DFT results

crystal & symmetry & system & method & remark & result & expt. \\
\hline
Ag5 Pt2 & C2/m & - & vdW-DF2 & doubtful: it includes the strain energy of another functional's geometry & heat of formation 0.1 eV atom⁻¹ & - \\
O1 Pd1 Sc3 & - & film with its surfaces parallel to the (100) planes, ca. 9 Å thick, in the ordered crystal's own setting, outermost Sc sites occupied by Bi & GGA-PBEsol & - & D(E) averaged from about 0.2 eV below to about 0.2 eV above E$_F$ 0.665 states/eV per atom & - \\
Ir4 Ti4 Zr5 (110) surface & I4/m & film 22.4 angstroms in thickness & HSE12 & - & computed bandgap energy 0.0 eV & - \\
Ag1 Cu1 O1 Te1 (100) surface & P4/nmm & film 11.3 angstroms in thickness & r²SCAN & - & γ$_{surf}$ 0.1 J/m² & - \\
In2 La1 Mg1 Zn1 & I$\bar{4}$m2 & neutral v$_\text{In}$, 25 atoms per supercell, pure elements as reference & optB88-vdW & doubtful: it includes the strain energy of another functional's geometry & defect formation energy 0.6 eV & - \\
Rh4 Ru1 & C2/m & - & GGA-PBEsol & - & θ$_D$ from elastic constants 531.4 K & Rh0.8Ru0.2 (alloy, Fm-3m): Debye temperature 454.7 K (calorimetric, from 1.4 to 4.2 K data, low-temperature specific heat) \\
Pt1 Se6 Sn1 Ti1 & P312 & two-dimensional structure, layer count 1 & r²SCAN+rVV10 & - & mean NN distance 2.546 angstrom; vertical height h between the lowest and highest atoms 2.983 angstrom; lattice constant a 6.378 angstrom & - \\
Au1 Fe2 Rh1 (100) surface & I4/mmm & film 3.8 angstroms in thickness & AM05 & - & D(E) averaged from about 0.2 eV below to about 0.2 eV above E$_F$ 1.052 states/eV per atom; spin polarisation near the Fermi level -48.76 %; largest atomic spin magnetic moment 3.008 μB & - \\
La2AsSb & R-3m & P substituting for Sb, 1 in 7 & GGA-PBEsol & - & ΔE$_{sub}$ -0.4 eV & - \\
A15 Mo$_3$Ge & - & Y$_\text{Mo}$, 1 of 24 replaced & PET-OMat-S (machine-learned potential) & - & ΔE$_{sub}$ 1.3 eV & - \\
Ir1 La2 Mg1 O6 & P2$_1$/c & - & r²SCAN & - & lattice constant a 5.547 angstrom; length of lattice vector b 5.604 angstrom; unit-cell parameter c 9.704 angstrom; mass density 7.886 g/cm3; mean NN distance 2.094 angstrom; conventional unit cell angle β 124.5 degrees & a = 5.588, b = 5.628 Å (powder XRD, on the paper's own axes) \\
Cl1 Tl1 & Fm$\bar{3}$m & - & sX-LDA & - & computed bandgap energy 2.8 eV & Cl1 Tl1 (Pm-3m): band gap 3.22 eV (indirect) \\
Al2 Ga2 Hg1 Mg1 S6 Se2 & P1 & - & r²SCAN & doubtful & hole effective mass (harmonic mean over directions) 0.572 m_0 & - \\
Hf3 O1 Zr1 & R$\bar{3}$m & Sn$_\text{Zr}$, 1 of 7 replaced & GGA-PBEsol & - & ΔE$_{sub}$ -0.1 eV & - \\
Pd1 Pt5 Zn4 (110) surface & P4/mmm & film 7.9 angstroms in thickness & HISS & doubtful: it includes the strain energy of another functional's geometry & γ$_{surf}$ 1.8 J/m² & - \\
Ti2Mo2C3 & P-1 & - & HISS+SOC & - & computed bandgap energy 0.0 eV & - \\